Calculated properties

crystal; space group; case; theory; remark; result; measured
InGaO2; -; two-dimensional structure; DFT (PBE); -; average two-dimensional elastic modulus E_2D 90.32 N/m; -
wurtzite GaP; -; -; GW (G₀W₀@LDA); -; computed minimum direct band gap 1.953 eV; GaP (P63mc): band gap = 2.19 eV (nanostructure, film, 10 K, photoluminescence excitation)
Ca2ScAsO6; I4/m, #87; -; CHGNet 0.3.0+D3(BJ) (machine-learned potential); -; wavenumber of the lowest-lying optical phonon at the Brillouin zone centre (negative if imaginary) -64.04 cm^-1; -
TiS2; -; two-dimensional structure; DFT-LDA; -; average two-dimensional elastic modulus E_2D 83.07 N/m; -
petedunnite (CaZnSi2O6); C2/c, #15; +2.25% shear, axes [100] and [010]; r2SCAN meta-GGA; -; "mean nearest-neighbor separation 1.727 angstrom; shortest O–X distance (X in the first shell) 1.590 angstrom; first-shell O bond distance (max.) 1.689 angstrom"; -
CsCuSnN2; P-4m2, #115; -; PET-MAD-S 1.6 (machine-learned potential); -; formation energy from the elements 0.3 eV per atom; -
rhombohedral BaTiO3; R3m; +1.6% uniaxial strain along [0001], other dimensions held; DFT (PBE); doubtful; harmonic average of the effective mass of holes over crystal directions 1.953 m0; -
GaC2N; Pmm2; -; PET-OMat-S (machine-learned potential); -; volume per atom 9 Å^3/atom; -
RuSi2; I4/mmm, #139; -; DFT (PBEsol); -; "D(E) averaged from about 0.2 eV below to about 0.2 eV above E_F 0.615 states/eV per atom; mean Fermi velocity ⟨v_F⟩ 4.894 10⁵ m/s; energy relative to the fluorite phase -19.30 meV/atom"; -
SnSiS4; P3m1, #156; -; r2SCAN+D3(BJ); -; "ρ_calc 3.710 g/cm3; mean nearest-neighbor separation 2.442 angstrom; a 3.465 angstrom; lattice constant c 11.84 angstrom; average Si-site bond length (6 nearest neighbors) 2.367 angstrom"; -
PbCaRu2O6; I-42m, #121; uniaxial strain ∥ [100]: -1%; MACE-MPA-0 (machine-learned potential); -; volume per atom 12 Å^3/atom; -
MnP; P63/mmc; -; PET-OMat-S (machine-learned potential); not the ground state; volume per atom 13 Å^3/atom; MnP (Pnma): volume = 12.34 Å³/atom (diffraction)
1T-LiTiS2; P-3m1; -; MACE-MPA-0 (machine-learned potential); -; volume per atom 16 Å^3/atom; volume = 16.03 Å³/atom (diffraction)
YSc3O6; R3, #146; uniaxial strain ∥ [0001]: +2.4%; SevenNet-0+D3(BJ) (machine-learned potential); -; volume per atom 13 Å^3/atom; -
CuZnTlSb2; Pmmm, #47; -; PET-MAD-S 1.6 (machine-learned potential); -; formation energy from the elements 0.1 eV per atom; -
MoRuSi; F-43m, #216; -; DFT (PBEsol); -; formation energy from the elements -0.2 eV per atom; -